Ni6PtFe (space group P4/mmm) (+0.5% isotropic strain within the (110) plane) was studied in EAM (force field), where its volume equals 11.3 Å³/atom. Within PBE, Ni13Y3B2 (space group P6/mmm) (+1.5% (0001) biaxial strain, out-of-plane dimension fixed) is found to have a density of states within about 0.4 eV of the Fermi level of 0.815 states/eV per atom, a spin polarisation near the Fermi level of -16.15 % and a largest spin moment on one atom of 0.239 μB. A 2D sheet of germanium selenide (GeSe) (uniaxially strained by +4.8% along a shortest lattice vector) was studied in LDA (remark: doubtful: the k-points may have missed a band edge, or a crossing of bands), where its computed band gap equals 0.75 eV. Within r2SCAN, Al5InSb6 (space group P3m1) (remark: doubtful: it includes the strain energy of another functional's geometry) is found to have a formation energy of -0.24 eV/atom. Within PBEsol, paraelectric lithium niobate (-0.5% isotropic strain within the (11-20) plane) is found to have a strain normal to the (11-20) plane of 0.307 %. Tl3Br2I (space group P-6m2) (-0.5% [0001] uniaxial strain) was studied in PBEsol, where its volume equals 36.6 Å³/atom. Experiment gives GeO2 (P42/mnm) a volume of 9.22 Å³/atom (diffraction). Within r2SCAN, beta-quartz germanium dioxide (space group P6_222) is found to have a volume of 16.3 Å³/atom. Within PET-OMat-S (machine-learned potential), SnZr2CGe2 (space group P3m1) (remark: doubtful: it includes the strain energy of another functional's geometry) is found to have a formation energy of 0.18 eV/atom.